trigonal Ba<sub>2</sub>Au [#164], +1.5% shear, axes [11-20] and [0001]
functional: HSE06
remark: without LO-TO splitting
highest Γ-point phonon frequency: 82 cm^-1

Nb4InGa [C2/m]
functional: r2SCAN
bulk elastic modulus: 156 GPa

tetragonal B<sub>2</sub>NP [#115], +3% isotropic strain within the (110) plane
functional: PBEsol
volume: 8.9 A^3/atom

trigonal ZrTi<sub>4</sub>VN<sub>6</sub> [#156]
functional: r2SCAN+SOC
density of states within about 0.4 eV of the Fermi energy: 0.472 states/eV per atom

L12 TiRh<sub>3</sub>, +3% axial strain in the [001] direction
functional: r2SCAN
theoretical density: 10.50 g/cm³
mean NN distance: 2.676 Å
shortest Ti–neighbor distance in the first coordination shell: 2.676 Å
maximum first-shell Ti–neighbour separation r<sub>max</sub>: 2.730 Å
average lateral strain: -0.929 %
expt.: unstrained TiRh3 (Pm-3m): density 10.51 g/cm³

Ti3MoIr2 [Cmmm]
functional: N12
enthalpy of formation: -0.71 eV atom⁻¹

LaTiAu2Zn [I-4m2]
functional: r2SCAN
remark: without LO-TO splitting
highest Γ-point phonon frequency: 213 cm^-1

hexagonal Ti<sub>3</sub>Al [#194]
functional: r2SCAN
C<sub>44</sub>: 66.09 GPa
VRH Poisson's ratio: 0.279
longitudinal sound speed in the polycrystalline material: 6.937 km s⁻¹
speed of sound (shear waves, polycrystal): 3.843 km s⁻¹
Debye temperature from elastic wave velocities: 500.1 K
expt.: C44 64.1 GPa (single crystal, rectangular parallelepiped resonance), Poisson's ratio 0.31 (polycrystal, 298 K), Debye temperature 495 K (polycrystal, calorimetric, specific heat)

Al4NP3 [P-4m2]
functional: PBEsol
speed of sound (shear waves, polycrystal): 4.485 km s⁻¹
Debye temperature from elastic wave velocities: 575.2 K

tetragonal BeHg<sub>2</sub>MgTe<sub>4</sub> [#82]
functional: PBEsol
volume: 30.5 A^3/atom

tetragonal ordered Rb<sub>2</sub>S<sub>0.5</sub>Se<sub>0.5</sub> [#123]
functional: DD-PBE0
calculated band gap E<sub>g</sub>: 3.97 eV

AlB2N3 [Imm2]
functional: PBEsol
softest optical mode frequency at q = 0 (negative if unstable): 349.4 cm^-1
mean phonon thermal conductivity κ<sub>ph</sub> at a temperature of 300 K: 154.8 W/m-K
average lattice thermal conductivity of the isotopically pure crystal at 300 K: 164.3 W/m-K

hexagonal BaCd<sub>2</sub> [#191]
functional: MS-B86bl
remark: doubtful: it relaxed to a cell whose proportions differ from the given one's by over 8%
density of states within about 0.2 eV of the Fermi energy: 0.880 states/eV per atom
Fermi velocity averaged over the Fermi surface: 4.621 10⁵ m/s

cubic LiTiRhPb [#216]
functional: TASK
hole effective mass m<sub>h</sub>* harmonically averaged over directions: 0.718 m_0

rock-salt SnTe
functional: r2SCAN
modulus of rigidity (Hill average): 30.75 GPa
Young's modulus (Voigt–Reuss–Hill average): 74.87 GPa
C<sub>11</sub>: 126.9 GPa
C<sub>12</sub>: 2.76 GPa
C<sub>44</sub>: 18.42 GPa
VRH Poisson's ratio: 0.217
expt.: shear modulus 19.7 GPa (ultrasonic pulse echo), Young's modulus 51.2 GPa (ultrasonic pulse echo), C11 112.5 GPa (298 K), C12 7.5 GPa (298 K), C44 11.72 GPa (298 K), Poisson's ratio 0.267 (isotropic average of measured elastic constants)

trigonal Ag<sub>2</sub>TeI<sub>6</sub> [#162]
functional: rVV10
volume: 36.4 A^3/atom